Calculated properties

| Crystal | Symmetry | Case | lab value | Method | Remark | Result |
|---|---|---|---|---|---|---|
| tetragonal AgBa2AsO6 | I4/m | on the lattice of Ba2AgSbO6 | - | N12 | - | calculated energy gap 0.3 eV |
| monoclinic magnesium metagermanate | P21/m | +3.6% biaxial strain in the (001) plane, other dimensions held | unstrained MgGeO3 (Pbca): optical gap 5.68 eV (polycrystal, 295 K, diffuse reflectance) | HSE06+D3 | - | calculated energy gap 4.9 eV |
| monoclinic rubidium calcium cadmium oxide (Rb2CaCd2O4) | C2/m | - | - | LDA | - | E_form -1.9 eV/atom |
| tetragonal potassium lithium telluride (KLiTe) | P4/nmm | - | - | PBEsol | without LO-TO splitting | highest phonon wavenumber at q = 0 (without LO–TO splitting) 339 cm⁻¹ |
| Nb3Pd | Pm-3n | - | - | PET-OMAD-S (machine-learned potential) | without LO-TO splitting | highest phonon wavenumber at q = 0 (without LO–TO splitting) 239 cm⁻¹ |
| monoclinic mercury(II) cyanamide | P21/c | -1.2% uniaxial strain along [001] | - | r²SCAN+rVV10 | - | ΔE vs. the undeformed cell 0.162 meV/atom; σ_uniaxial (tensile > 0) -0.286 GPa |
| tetragonal Zr3GeO8 | I-42m | +2% biaxial strain in the (110) plane, other dimensions held | - | PBEsol | - | ΔE vs. the undeformed cell 12.13 meV/atom; average of the two in-plane principal stresses (tension taken as positive) 8.483 GPa |
| Zr6PtSb2 | P-62m | +3.6% biaxial strain in the (11-20) plane | - | HSE06 | - | average volume per atom 23 Å^3/atom |
| orthorhombic ordered Sc0.25In0.5Al0.25N | Amm2 | - | - | PBEsol | - | lowest q = 0 optical phonon frequency ν_opt (minus sign if imaginary) 84.88 cm⁻¹; average ε∞ 6.799; lattice thermal conductivity (κxx + κyy + κzz)/3 at 300 K 52.30 W/(m K); mean κ_lat of the monoisotopic crystal at T = 300 K 52.62 W/(m K); orientationally averaged refractive index in the long-wavelength limit 2.608 |
| tetragonal intermetallic In5Ni | P4/mmm | - | - | r2SCAN | doubtful | average nearest-neighbour interatomic distance 2.924 Å |
| trigonal rubidium magnesium rhodium chloride (RbMgRhCl6) | P312 | - | - | GW (G₀W₀@HSE06) | - | calculated lowest direct bandgap 5.088 eV |
| Fr2Na2TeSe | Imma | - | - | PET-MAD-S 1.6 (machine-learned potential) | - | average volume per atom 38 Å^3/atom |
| cinnabar-type mercury selenide | - | +3% biaxial strain in the (11-20) plane, other dimensions held | - | MACE-MPA-0+D3(BJ) (machine-learned potential) | - | lowest q = 0 optical phonon frequency ν_opt (minus sign if imaginary) 16.70 cm⁻¹ |
| ZrSiO4 | I41/amd | +1% biaxial strain in the (110) plane | - | r²SCAN-L | - | ΔE vs. the undeformed cell 1.995 meV/atom; average of the two in-plane principal stresses (tension taken as positive) 3.126 GPa |
| Nb2V3Al | R-3m | - | - | PBEsol | - | bulk modulus B 183 GPa |
| MgPb2Se3 | P-3m1 | - | - | r2SCAN | - | E_form -0.9 eV/atom |
| tetragonal intermetallic Ca3MgSc2Ag6 | I4mm | - | - | r2SCAN | - | average volume per atom 22 Å^3/atom |
| Ti3Ni | P4/mmm | on the lattice of Zr3Ni | - | PBEsol | - | mean density of states in a window of roughly ±0.2 eV centred on EF 1.690 states/eV per atom; Fermi velocity averaged over the Fermi surface 1.685 10⁵ m/s; intraband plasma frequency ωp (isotropic average) 2.849 eV; unscreened plasma energy in the basal plane 2.966 eV; Drude ħω_p (c-axis component) 2.602 eV; direction-averaged resistivity scaling figure of merit (ρ0λ) 12.52 10⁻¹⁶ Ω m² |
| NaFeS3 | R-3 | - | - | r2SCAN | - | average volume per atom 19 Å^3/atom |
| tetragonal intermetallic Au6Ag | P4/mmm | - | - | SevenNet-l3i5 (machine-learned potential) | - | C44 27.13 GPa; VRH Poisson's ratio 0.420; polycrystalline longitudinal sound velocity 2.981 km s⁻¹; polycrystalline shear wave velocity 1.110 km s⁻¹; Debye characteristic temperature from elastic data 139.0 K |
| zircon-type LuVO4 | I41/amd | -1.2% uniaxial strain along [001] | - | HSE06+BSE | doubtful | lowest direct exciton binding energy 1.042 eV; 589 nm refractive index with excitonic contributions included 2.195 |
| monoclinic Ga2MgGeN4 | Pm | - | - | PBEsol on HSE06 bands with spin–orbit coupling | - | direction-averaged μe at 300 K 1060 cm²/Vs; hole mobility μh at 300 K (averaged over directions) 18.40 cm²/Vs |
| monoclinic calcium magnesium selenide (Ca2MgSe3) | Cc | - | - | MACE-MPA-0 (machine-learned potential) | - | bulk modulus B 35 GPa |
| rhombohedral intermetallic Hf2W3 | R-3m | - | - | PET-OMAD-S (machine-learned potential) | - | average volume per atom 17 Å^3/atom |